crystal & space group & case & functional & remark & result & experimental value \\
\hline
Ge$_3$N$_8$Si$_3$ & C2, No. 5 & (010) plane strained biaxially by +2.4%, remaining dimensions unchanged & DFT-PBE & - & mean electron effective mass 0.30 electron masses & - \\
CdSbInS4 & I-4 & - & DFT-PBEsol & - & formation energy -0.3 eV per atom & - \\
C$_5$Ge$_2$Sn$_5$ & P3m1, No. 156 & at 1 GPa & optB88-vdW & - & volume 18 Å³ per atom & - \\
GeO$_{12}$Si$_4$Sn & C2, No. 5 & at 4 GPa & DFT-PBE & - & theoretical smallest direct gap 3.836 eV & - \\
NiRhRu$_2$ & P3m1, No. 156 & - & DFT-r2SCAN & doubtful: it includes the strain energy of another functional's geometry & formation energy 0.1 eV per atom & - \\
Ba$_2$BiO$_6$Ta & P4/mmm, No. 123 & - & DFT-PBEsol & - & density of states within about 0.2 eV of the Fermi level 0.087 states/eV per atom & - \\
CrMoO$_6$ & Amm2, No. 38 & - & DFT-PBEsol & - & longest distance from Cr to its first shell of neighbours 1.767 Å & - \\
AlAsO$_3$ & R3m, No. 160 & at 6 GPa & PBEsol+D3(BJ) & - & hole mass (harmonic mean over directions) 1.299 m_e & - \\
Ag$_5$O$_6$Pb$_2$ & P$\bar{3}$1m, No. 162 & -3.6% strain applied along the [0001] axis & DFT-PBE & - & density of states within about 0.4 eV of the Fermi level 0.120 states/eV per atom; energy relative to the unstrained cell 7.596 meV/atom; uniaxial stress, positive in tension -4.057 GPa & - \\
C$_3$GeO$_8$ & C2, No. 5 & - & DFT-PBEsol & - & hole mass (harmonic mean over directions) 2.057 m_e & - \\
C$_2$Cr$_4$SiZn & P$\bar{6}$m2, No. 187 & - & DFT-PBEsol & - & volume 10 Å³ per atom & - \\
B2 NiAl & Pm-3m & - & DFT-r2SCAN & - & volume 12 Å³ per atom & volume = 11.96 Å³/atom (diffraction) \\